Calculated properties

HSE06 hybrid DFT predicts that Pb1 Si2 Sn3 in Imm2, No. 44 (+1.2% biaxial strain in the (100) plane) has a density of states within about 0.2 eV of the Fermi energy of 0.033 states/eV per atom, a total energy per atom referenced to zero strain of 3.016 meV per atom and a ⟨σ∥⟩ (tension positive) of 1.222 GPa.
PET-OMAD-S (machine-learned potential) predicts that LaRhGe3 in I4mm (remark: without LO-TO splitting) has a top zone-centre optical mode of 260 cm^-1. In the lab, it shows a highest zone-centre phonon of 267.1 cm⁻¹ (body-centred tetragonal, non-centrosymmetric, single crystal, 10 K, Raman scattering).
HSE06 hybrid DFT gives S1 Sc2 Te1 in P6_3/mmc, No. 194 a formation enthalpy of -1.7 eV atom⁻¹.
r2SCAN meta-GGA predicts that Ir1 Rb1 S2 in R-3m, No. 166 has a density of states within about 0.2 eV of the Fermi energy of 0.299 states/eV per atom and an avg. Fermi velocity vF of 2.441 10⁵ m/s.
PBEsol+U gives Cd1 Mg1 O3 Zn1 in P3m1, No. 156 (remark: doubtful) a harmonic average of the effective mass of holes over crystal directions of 0.604 m_e.
SOGGA11 gives Au1 Cl6 Cs2 Cu1 in I4/mmm, No. 139 a mean atomic volume of 45 Å3/atom.
DFT (PBEsol) gives As3 Bi1 Hg2 Sn2 in C2, No. 5 a formation enthalpy of 0.0 eV atom⁻¹.
DFT (PBEsol) predicts that Ca1 Mg3 N6 P2 in P1, No. 1 has a me* of 0.41 m_e.
r2SCAN meta-GGA gives Ag1 Hg2 In1 Se1 Te3 in Cm, No. 8 a mean separation ⟨d⟩ between selenium and its 4 closest neighbors of 2.680 Å and a mean separation ⟨d⟩ between tellurium and its 4 closest neighbors of 2.822 Å.
r2SCAN meta-GGA predicts that As1 Ga3 In1 P3 in R3m, No. 160 (-1.5% biaxial strain in the (0001) plane) has a lowest zone-center optical phonon frequency (negative if imaginary) of 44.97 cm^-1.
DFT (PBEsol) gives VRu2Si in Fm-3m (remark: not the ground state) a magnetic moment of 0.2 μB/atom.
revTPSS predicts that Ca1 La1 in P4/nmm, No. 129 (remark: doubtful) has an avg. Fermi velocity vF of 1.836 10⁵ m/s.